| formula | space group | system | functional | remark | result | measured |
|---|---|---|---|---|---|---|
| W2BiCuO8 | No. 1 | - | HSE | - | calculated direct gap Eg,dir 2.601 eV | smallest direct gap = 1.95 eV (powder, optical absorption) |
| Ti2W3Ta2 | No. 166 | using the Ta2W3Mo2 cell parameters | r²SCAN | - | electronic DOS in a window of about ±0.2 eV centered on the Fermi energy 1.178 states/eV per atom | - |
| CoTe5 | No. 10 | - | r²SCAN | doubtful | electronic DOS in a window of about ±0.4 eV centered on the Fermi energy 0.489 states/eV per atom; maximum zone-centre vibrational frequency of the computational cell 220.6 1/cm | - |
| MgSnO3 | C2/m | - | evGW0@r²SCAN | - | calculated direct gap Eg,dir 4.758 eV | - |
| rutile SnO2 | - | - | SCAN | - | mean atomic volume 12 A^3/atom | volume = 11.91 Å³/atom (diffraction) |
| ZnNiY2Si2 | No. 25 | under 7.5 GPa | HSE | doubtful: the cell's symmetry or starting geometry may have kept it from a lower structure | electronic DOS in a window of about ±0.2 eV centered on the Fermi energy 0.420 states/eV per atom | - |
| LaCaAsTe | No. 160 | using the CaLaAsSe cell parameters | r²SCAN+D3(BJ) | without LO-TO splitting | ω_max(Γ) 237 1/cm | - |
| AlCdSbS | No. 160 | - | r²SCAN | - | wavenumber of the lowest-lying optical phonon at the Brillouin zone centre (negative if imaginary) 49.19 1/cm | - |
| beta-Zn2BaP2 | - | - | HSE | doubtful: it includes the strain energy of another functional's geometry | E_f -0.8 eV atom⁻¹ | - |
| HfSeS | No. 10 | - | r²SCANh | - | calculated VBM–CBM gap 1.4 eV | - |
| AlScN2 | No. 115 | +1% isotropic strain within the (001) plane | r²SCAN | - | mean atomic volume 12 A^3/atom | - |
| Zn2STe | P3m1 | +2.4% biaxial strain in the (11-20) plane | PET-OMat-S (machine-learned potential) | - | energy difference ΔE with respect to the unstrained lattice 8.438 meV atom⁻¹; mean in-plane stress σ∥ (positive = tensile) 2.259 GPa | - |